Computed values

Within r²SCAN, Mg4Hf3Zr9C3N13 (R3m) is found to have a ρ_calc of 7.35 g/cm^3, a signed distance to the hull of all other phases (positive above) of -1 meV atom⁻¹, an energy of cohesion of 6.73 eV atom⁻¹ and a density of states at the Fermi level of 0.13 per eV per atom. Pr2ZnSb4 (P-4m2) was studied in r²SCAN, where its ρ_calc equals 7.02 g/cm^3, its signed distance to the hull of all other phases (positive above) equals -4 meV atom⁻¹ and its density of states at the Fermi level equals 0.36 per eV per atom. cadmium hafnium sulfide (CdHfS3) (R-3) was studied in r²SCAN, where its atomic volume equals 22.0 Å^3/atom. bismuth telluride (BiTe5) (Cmcm) was studied in rev-vdW-DF2, where its atomic volume equals 33.1 Å^3/atom. The (10-10) surface of scandium zirconium tantalum nitride (ScZrTa2N4) (P-3m1) was studied in r²SCAN, where its WF equals 3.34 eV. ordered KGa0.5Al0.5Sn2 (Cc) (temperature: 600, bands: hse06, carriers: holes, doping: 19) was studied in AMSET without the carriers' screening of phonons (r²SCAN's bands fitted to HSE06's, with spin-orbit coupling), where its fraction of hole scattering due to polar phonons in the pure crystal at 600 K equals 73 %, its hole POP scattering rate at 600 K (undoped crystal) equals 18.9 per ps, its hole conductivity σp from AMSET (10¹⁹ holes/cm³, 600 K) equals 278 S/cm and its AMSET thermopower at 600 K for 10¹⁹ cm⁻³ hole doping equals 314 uV/K. Within HSE06, Cs4ZnBeSn2Te8 (Cc) is found to have a calculated minimum vertical gap between the valence and conduction bands of 1.15 eV. The (112) surface of TaOsP (Pnma) was studied in r²SCAN, where its specific surface energy equals 2.02 J m-2. HfTaMo2C4 (R-3m) was studied in r²SCAN, where its net magnetic moment μ equals 0.00 μB/atom. CrB4O6N (F-43m) was studied in r²SCAN+U, where its net magnetic moment μ equals 0.00 μB/atom. Within PBEsol, the (001) surface of intermetallic Li3NiIr5Zn (Cm) (no spin) is found to have a specific surface energy of 1.79 J m-2. Within r²SCAN, RbBaTiTaO6 (P3m1) is found to have a calculated minimum vertical gap between the valence and conduction bands of 2.44 eV. magnesium cobalt oxide (Mg15CoO16) (P4/mmm) was studied in r²SCAN+U, where its signed distance to the hull of all other phases (positive above) equals 1 meV atom⁻¹. ordered Ba0.75Sr0.25ZrO3 (Cmcm) was studied in HSE06, where its calculated E_gap equals 4.84 eV. Within r²SCAN, scandium hafnium boride (ScHfB4) (C2/m) is found to have a line resistivity at 8 nm linewidth and 300 K (square cross-section, r2SCAN) of 21.8 μΩ·cm. Within r²SCAN, tantalum selenide (Ta2Se) (P4/mmm) is found to have a bulk modulus B of 64 GPa. thallium nickel manganese oxide (Tl2NiMnO6) (P21/c) (start: HSE06) was studied in spin-polarised G0W0@HSE06, where its height of the lowest empty d state above the conduction band bottom from one-shot GW on top of HSE06 equals 1.23 eV. Within HSE06, SiO(SO3) (Pna21) is found to have a calculated minimum vertical gap between the valence and conduction bands of 6.82 eV. Within HSE06, ordered ZnSe0.25S0.75 (R3m) is found to have a calculated minimum vertical gap between the valence and conduction bands of 2.64 eV, a calculated band gap including spin-orbit coupling of 2.51 eV, a ρ_calc of 4.37 g/cm^3 and a signed distance to the hull of all other phases (positive above) of 10 meV atom⁻¹. Within r²SCAN, Al4SiO8 (C2/m) is found to have an atomic volume of 9.5 Å^3/atom. Within Boltzmann equation in r²SCAN+U, zinc nickel oxide (ZnNi2O4) (I41/a) (temperature: 300) is found to have a r2SCAN+U average phonon linewidth-to-frequency ratio at 300 K of 1.0 % and a r2SCAN+U coherence fraction κC/(κP + κC) at 300 K of 2 %. copper(I) sulfide (Cmcm) was studied in HSE06, where its net magnetic moment μ equals 0.00 μB/atom. ordered K0.5Na0.5Cu3S2 (P-3m1) was studied in r²SCAN+rVV10, where its elastic shear modulus equals 14 GPa and its modulus of elasticity equals 35 GPa. Within linear response in r²SCAN, Ac3Pd4 (R-3) is found to have an electron-phonon coupling constant λ (r2SCAN) of 0.44. Within r²SCAN, Si12BC11 (P3m1) is found to have a bulk modulus B of 217 GPa. Within r²SCAN+rVV10, cesium indium oxide (Cs2In2O3) (P213) (remark: without LO-TO splitting) is found to have a highest optical phonon frequency at Γ of 677 1/cm. zinc-blende ZnSe (F-43m) was studied in r²SCAN, where its ε_elec from r2SCAN equals 6.40. When it is measured, the electronic permittivity is 5.9. scandium selenide (Sc3Se4) (Pm-3m) was studied in r²SCAN+rVV10, where its unscreened plasma frequency along a equals 3.52 eV, its ωp,b equals 3.52 eV, its Drude plasma frequency for E ∥ c equals 3.52 eV and its free-carrier plasma frequency along the direction where it is highest equals 3.52 eV. MgCd3Te8 (R-3) was studied in HSE06, where its calculated E_gap equals 1.19 eV. GeTe (P63mc) (gap: HSE06, wavelength: 589, thickness: 500) was studied in r²SCAN, where its calculated Kane parameter Ep for the transition across the lowest direct bandgap equals 0.15 eV. Y2Os3Cu (R-3m) was studied in r²SCAN, with independent particles, where its film extinction coefficient at 193 nm equals 2.07, its n_film(193 nm) equals 1.53 and its thickness giving an optical density (OD) of 3 at a wavelength of 193 nm equals 52 nm. BiMnGaO5 (Pbam) was studied in r²SCAN+U, where its ρ_calc equals 7.44 g/cm^3 and its signed distance to the hull of all other phases (positive above) equals 74 meV atom⁻¹.